Crystal & Symmetry & experimental value & Method & Average volume per atom [Å³ per atom] \\
\hline
monoclinic Ga₃BAsBi₃ & Cm & - & PET-OMAD-S (machine-learned potential) & 26.1 \\
LiCuSc2S4 & I-42m & - & SevenNet-0 (machine-learned potential) & 22.3 \\
rhombohedral YNa₂AgCl₆ & R3 & - & PBEsol & 25.0 \\
cubic BaNaAs & F4̄3m & - & HSE06 & 34.9 \\
monoclinic NbTa₂Se₆H₃ & Cm & - & rVV10 & 17.5 \\
orthorhombic Zr₄Sn₃HfP₂ & Fmmm & - & r²SCAN & 24.4 \\
monoclinic BaTeF₆ & C2/m & BaTeF6 (Fdd2): volume = 16.11 Å³/atom (diffraction) & SevenNet-l3i5 (machine-learned potential) & 26.2 \\
SrAlGaTe4 & I222 & - & r²SCAN & 33.7 \\